Compound, Symmetry, Theory, Atomic volume [Å^3/atom], measured
Ag10Hg3In3, P-3m1, r2SCAN, 19.1, -
hexagonal ReB2, P63/mmc, r2SCAN, 9.1, volume 9.08 Å³/atom (diffraction)
Ca2MnAl2GeSi2, P3m1, r2SCAN, 21.8, -
Ti2TaAl, I4/mmm, r2SCAN, 16.8, -
Mg2VO3, P-3m1, r2SCAN+U, 9.5, -
Pm30MgN30S, R-3, r2SCAN, 16.7, -
CuGaTeS, Cc, r2SCAN+rVV10, 22.4, -
HfNi6InGa6, R-3m, r2SCAN+rVV10, 14.2, -
NaSbSe2, Fd-3m, r2SCAN, 25.6, -
SrLaRu2O6, Pmn21, r2SCAN, 12.3, -
NaBiSn3(PO4)6, R3, r2SCAN+rVV10, 13.2, -
Cs3V13O28F12, I-43m, r2SCAN, 14.8, -
Zr16AsO31, P1, r2SCAN, 12.2, -
Lu3Ni2, C2/m, r2SCAN, 20.6, -
RhAuSn3, R3m, r2SCAN, 22.1, -
BaAu2O4, Cmmm, r2SCAN, 17.6, BaAu2O4 (I41/a): volume 15.14 Å³/atom (diffraction)
Zr2Ge2SbTe, P4/nmm, r2SCAN, 21.5, -
Ga3Al8IrO18, P21/m, HSE06, 9.8, -
Sr2SbAs3O12, C2/m, HSE06, 12.9, -
Co3Al4, R-3m, r2SCAN, 12.7, -
ordered WSe1.5S0.5, P63/mmc, HSE06, 22.5, -
SrScTi3SiN3, Cmcm, r2SCAN, 14.9, -
LaRuIrSi2, I-4m2, r2SCAN, 17.8, -
Mg2RhH6, Fm-3m, r2SCAN, 7.9, -